HSE06@PBE gives the ottemannite tin sesquisulfide (0 1 0) surface (space group Pnma, orthorhombic) (3.8 Å thick film) an electron affinity of 3.3 eV. As measured, Sn2S3 (Pnma) has an electron affinity of 3.56 eV (single crystal, 300 K, XPS and IPES).
PBE+D3(BJ) gives a sheet of BiSbSeTe₂ (space group C2/m, monoclinic) (2-layer) an electron affinity of 4.5 eV.
PBEsol+D3(BJ) predicts that a sheet of Al₃Se₂S has an electron affinity of 4.0 eV.
DFT-PBE predicts that the (001) surface of rock-salt YN (space group Fm-3m) (9.8 Å film) has an electron affinity of 2.9 eV.
DFT-PBEsol predicts that the InGa₂P₂Sb (112̄0) surface (space group P3m1, trigonal) (6.1 Å thick film) has an electron affinity of 4.8 eV.
DFT-r2SCAN predicts that the zinc blende SiGe (1 1 0) surface (H-passivated thin film, t = 7.9 Å) has an electron affinity of 3.2 eV.
HSE06@PBE gives the zircon-type lutetium phosphate (1 1 0) surface (space group I4₁/amd, tetragonal) (7.2 Å thick film) an electron affinity of 2.4 eV.
DFT-r2SCAN gives the Al₃NPSb (0 1 0) surface (space group Cm, monoclinic) (5.4 Å thick film) an electron affinity of 4.5 eV.
rSCAN gives a sheet of platinum disulfide (PtS₂) (space group P3̄m1, trigonal) (4-layer) an electron affinity of 5.1 eV.
DFT-HSE06 gives a sheet of tungsten disulfide (WS₂) (space group P6₃/mmc, hexagonal) (1-layer) an electron affinity of 3.6 eV. When WS2 (R3m) is measured, the electron affinity is 3.62 eV (film, 1 layer, inverse photoemission with UPS).
DFT-r2SCAN predicts that the (100) surface of Al5P2As3 (space group I-4m2) (7.9 Å film) has an electron affinity of 4.2 eV.
DFT-PBE gives the RbNaClI (1 1 0) surface (space group P4mm, tetragonal) (6.5 Å thick film) an electron affinity of 1.9 eV.
DFT-PBEsol predicts that the (100) surface of Si9C (space group Imm2) (3.7 Å film) has an electron affinity of 4.5 eV.
PBE0 predicts that the ilmenite cadmium metastannate (112̄0) surface (8.2 Å thick film) has an electron affinity of 4.8 eV.
PBEsol+D3(BJ) gives a sheet of Li₄OI₂ (space group I4/mmm, tetragonal) (3-layer) an electron affinity of 1.8 eV.
WC predicts that a sheet of AlN has an electron affinity of 1.7 eV.
DFT (LDA) gives a (1 0 0) slab of calcium metatantalate (CaTa₂O₆) (space group P4₂/mnm, tetragonal) (9.8 Å thick film) an electron affinity of 5.0 eV.
revTPSS predicts that a (112̄0) slab of barium strontium fluoride (BaSrF₄) (space group R3̄m, rhombohedral) (6.4 Å thick film) has an electron affinity of 0.7 eV.
DFT (LDA) gives the (11-20) surface of CdZnTe2 (space group P3m1) (6.6 Å film) an electron affinity of 3.9 eV.
DFT-PBEsol predicts that the (10-10) surface of wurtzite HgSe (space group P63mc) (3.8 Å film) has an electron affinity of 4.5 eV.
PBE0@PBE predicts that the (11-20) surface of BaCaF4 (space group R-3m) (6.2 Å film) has an electron affinity of 0.5 eV.
MS2 predicts that a neutral selenium antisite on the tellurium site (site 1 of 2) in a sheet of Al₈Te₄SeS₃ (cell size N_atoms = 32) has an electron affinity of 3.8 eV.
HSE06@PBE gives a (112̄0) slab of gallium aluminum nitride (GaAlN₂) (space group P3m1, trigonal) (9.4 Å thick film) an electron affinity of 3.1 eV.
HSE06@PBE gives a sheet of hafnium zirconium sulfide (Hf₂ZrS₆) (space group C2/m, monoclinic) (1-layer) an electron affinity of 4.8 eV.